Simulation summary

K2LiScBr6 (P4/mbm) | PET-OMat-S+D3(BJ) (machine-learned potential) | volume: 29.4 Å3/atom
Zr4ZnCdO (P-1) | MACE-MPA-0 (machine-learned potential) | volume: 18.7 Å3/atom
L12 CrPd3 (Pm-3m) | DFT (PBEsol) | volume: 14.2 Å3/atom
intermetallic Mg2Cu (Fm-3m) | DFT-LDA | volume: 19.2 Å3/atom; vs observed: Mg2Cu (Fddd): volume 18.22 Å³/atom (diffraction)